Experimentally, VAgK2S4 (Fddd) has a = 5.807, b = 12.939, c = 22.296 Å (diffraction, on the paper's own axes).
Task: estimate the vdW-DF3-opt2 result for VAgK$_2$S$_4$ (No. 70).
Answer: lattice constant a 5.745 Å, lattice constant b 12.746 Å and lattice constant c 21.871 Å

Experimentally, SrAl2O4 (P21) has a = 8.447, b = 8.816, c = 5.163 Å (diffraction, on the paper's own axes).
Task: estimate the HSE06+D3 result for α-strontium aluminate.
Answer: lattice constant a 5.130 Å, lattice constant b 8.721 Å, lattice constant c 8.342 Å and cell angle β 93.59 degrees

In the lab, Bi3TeO9B (P63) shows a = 8.751, c = 5.898 Å (293 K, diffraction).
Task: estimate the AM05 result for Bi$_3$TeO$_9$B (No. 173).
Answer: lattice constant a 8.864 Å and lattice constant c 5.816 Å

When Pb3O4 (P42/mbc) is measured, a = 8.806, c = 6.564 Å (tetragonal).
Q: What does RPBE give for Pb3O4 (P42/mbc)?
A: The lattice constant a is 9.232 Å and the lattice constant c is 6.848 Å.

As measured, BiVO4 (I41/a) has a = 5.147, c = 11.722 Å (tetragonal scheelite type).
Task: estimate the DFT-r2SCAN result for tetragonal scheelite BiVO4 (I41/a).
Answer: lattice constant a 5.121 Å and lattice constant c 11.624 Å

As measured, GdFeO3 (Pnma) has a = 5.608, b = 7.668, c = 5.349 Å (powder XRD, on the paper's own axes).
Q: What does r2SCAN+U give for gadolinium orthoferrite (Pnma)?
A: The lattice constant a is 5.619 Å, the lattice constant b is 7.684 Å and the lattice constant c is 5.348 Å.

Measurements on UB2 (P6/mmm) find a = 3.131, c = 3.987 Å (AlB2 type).
Q: What does r2SCANh give for UB$_2$ (uranium diboride) (No. 191)?
A: The lattice constant a is 3.085 Å and the lattice constant c is 4.040 Å.

In experiments on Bi2Ge3O9 (P63/m), a = 7.006, c = 9.786 Å (diffraction).
Task: estimate the r2SCAN0 result for Bi2Ge3O9 (P63/m).
Answer: lattice constant a 6.992 Å and lattice constant c 9.822 Å

In experiments on YCl3 (C2/m), a = 6.92, b = 11.94, c = 6.44 Å (diffraction, on the paper's own axes).
Q: What does DFT-PBE give for YCl$_3$ (yttrium chloride) (No. 12)?
A: The lattice constant a is 7.004 Å, the lattice constant b is 12.069 Å, the lattice constant c is 7.198 Å and the cell angle β is 108.21 degrees.

Experiment gives ZnBr2 (I41/acd) a = 11.389, c = 21.773 Å (diffraction).
Task: estimate the B3LYP result for ZnBr$_2$ (zinc bromide) (No. 142) (remark: it relaxed far from the starting structure).
Answer: lattice constant a 13.357 Å and lattice constant c 21.716 Å

Measurements on ZrTe3O8 (Ia-3) find a = 11.308 Å (293 K, diffraction).
Q: What does PBE0 give for ZrTe$_3$O$_8$ (No. 206)?
A: The lattice constant a is 11.457 Å.

Measurements on Cu3NbSe4 (P-43m) find a = 5.638 Å (X-ray diffraction).
Task: estimate the r2SCANh result for sulvanite Cu3NbSe4 (P-43m).
Answer: lattice constant a 5.673 Å

Measurements on Mg2Sn (Fm-3m) find a = 6.75 Å (300 K).
Q: What does revPBE give for antifluorite Mg2Sn (Fm-3m)?
A: The lattice constant a is 6.870 Å.

Measurements on FeBr2 (P-3m1) find a = 3.74, c = 6.17 Å (CdI2 type).
Task: estimate the PBE+D3 result for FeBr$_2$ (iron(II) bromide) (No. 164) (remark: D3 may have made this false).
Answer: lattice constant a 3.685 Å and lattice constant c 6.186 Å

In experiments on KBH4 (P42/nmc), a = 4.684, c = 6.571 Å (low-temperature tetragonal, below 197 K).
Q: What does r2SCANh give for beta-potassium borohydride?
A: The lattice constant a is 4.675 Å and the lattice constant c is 6.553 Å.

Experiment gives HoRh2 (Fd-3m) a = 7.426 Å (C15 Cu2Mg type).
Q: What does revPBE+D3 give for HoRh2 (Fd-3m)?
A: The lattice constant a is 7.413 Å.